According to DFT-LDA, Sc4In2GaAlN8 in Cm (+3% uniaxial strain parallel to [010]) (remark: doubtful) has an electron effective mass of 0.43 m_e.
At the SevenNet-l3i5 (machine-learned potential) level, InGaAl2O6 in R3 shows a formation energy of -2.31 eV/atom.
According to DFT (PBEsol), CuGaI4 in I-4 (ε_biax = +0.75% in the (001) plane) (remark: doubtful) has an electron effective mass of 0.83 m_e.
At the DFT (PBEsol) level, Zr3Ge3N8 in R-3m shows an electron effective mass of 0.54 m_e.
At the r2SCAN meta-GGA level, BaSnZr2O6 in Pmm2 (ε_biax = +0.5% in the (001) plane) shows a lattice constant a of 4.192 Å, a lattice constant b of 8.398 Å, a lattice constant c of 4.217 Å, a density of 5.979 g/cm³, a mean distance to the nearest neighbour of 2.160 Å and a shortest distance from O to its first shell of neighbours of 1.990 Å.
According to DFT (PBE), Zr3Si3N8 in Pm has a mean distance from the Zr site to its 4 nearest neighbours of 2.057 Å.
At the DFT (PBEsol) level, Ni2AsSb in P-6m2 (+3% uniaxial strain parallel to [11-20]) shows a volume of 15.5 Å³/atom.
According to DFT-LDA, cobalt monoboride in Pnma (-1.2% uniaxial strain parallel to [100]) (remark: doubtful) has a density of states within about 0.2 eV of the Fermi level of 0.133 states/eV per atom.
According to MACE-MPA-0 (machine-learned potential), Ag2In in P63/mmc has a formation energy of -0.01 eV/atom.
According to DFT (PBE), Pb2SSe in R-3m (ε_biax = +4.5% in the (0001) plane) has a volume of 29.7 Å³/atom.
According to MACE-MPA-0 (machine-learned potential), CaZrC4 in P-1 has a volume of 13.1 Å³/atom.
At the PET-OMat-S (machine-learned potential) level, AuCuSb in P4/nmm shows a lowest optical phonon at the zone centre (negative if imaginary) of 42.87 cm⁻¹.
At the MACE-MPA-0 (machine-learned potential) level, SrSc2NbO6 in P4/mmm (at 3 GPa) shows a volume of 12.6 Å³/atom.
According to DFT (PBEsol), AlCu in P4/mmm (-2.25% uniaxial strain along [110]) (remark: without LO-TO splitting) has a highest zone-center phonon of 268 cm-1.
According to HSE06@PBE, indium(II) telluride in R3m (ε_biax = -1.2% in the (0001) plane) has a calculated band gap of 0.78 eV. Measurements on unstrained InTe (tetragonal TlSe-type, I4/mcm) find a band gap of 0.4 eV (77 K, scanning tunnelling spectroscopy).
According to DFT (PBE), w-boron nitride (ε_biax = -1% in the (10-10) plane) has an energy relative to the unstrained cell of 3.832 meV/atom and a mean in-plane stress, positive in tension of -10.48 GPa.
At the PBE+D3(BJ) level, HfV4S5Se5 in P3m1 (under 1 GPa pressure) shows a largest spin moment on one atom of 0.915 μB.
According to DFT (PBE), calcite-type nickelous carbonate (remark: without LO-TO splitting) has a highest zone-center phonon of 1385 cm-1.
At the DFT-LDA level, ferruccite (NaBF4) in Cmcm (+1.2% shear strain between [010] and [001]) shows an energy relative to the unstrained cell of 0.100 meV/atom and a shear stress of 0.250 GPa.
According to DFT (PBEsol), MoReS2Se2 in P3m1 has a density of states at the Fermi level of 0.507 states/eV per atom.
According to DFT-LDA, InAlP2 in P3m1 has a calculated smallest direct gap of 1.650 eV. In the lab, Al0.5In0.5P (alloy, F-43m) shows a smallest direct gap of 2.69 eV (film, 5 K).
According to WC, tetragonal perovskite potassium metaniobate (uniaxial strain ∥ [110]: -2.25%, transverse dimensions constant) has an energy relative to the unstrained cell of 7.037 meV/atom and a uniaxial stress, positive in tension of -7.954 GPa.
At the DFT-LDA level, Fe2Co3Ni3 in P-4m2 (ε_biax = -1% in the (001) plane) shows a volume of 10.1 Å³/atom.
At the DFT (PBEsol) level, Ni2GeSi in P2_1/m (ε_biax = +0.8% in the (100) plane) shows a calculated band gap of 0.00 eV.
At the DFT (PBE) level, Sn3GeO4 in Cm (+2% uniaxial strain parallel to [001]) shows a calculated smallest direct gap of 1.646 eV.
According to GLLB-SC, an ultrathin sheet of HfZrS4 has a calculated smallest direct gap of 2.414 eV.
According to SevenNet-0+D3(BJ) (machine-learned potential), rhombohedral barium metatitanate in R3m has an energy relative to the P63/mmc structure of -9.89 meV/atom.
At the DFT-LDA level, potassium metaantimonate in R-3 shows an electron effective mass of 0.44 m_e.
According to DFT (PBE), Ti2Ni2InP in R3m has a volume of 15.7 Å³/atom.
According to DFT (PBEsol), a sheet of MnBr2 (remark: not the ground state) has a magnetic moment of 1.67 μB/atom.
According to SevenNet-l3i5 (machine-learned potential), SrAl2ZrO6 in I-42m has a volume of 10.4 Å³/atom.
At the MACE-MPA-0 (machine-learned potential) level, ZnGa2GeO6 in P-6m2 shows a formation energy of -1.63 eV/atom.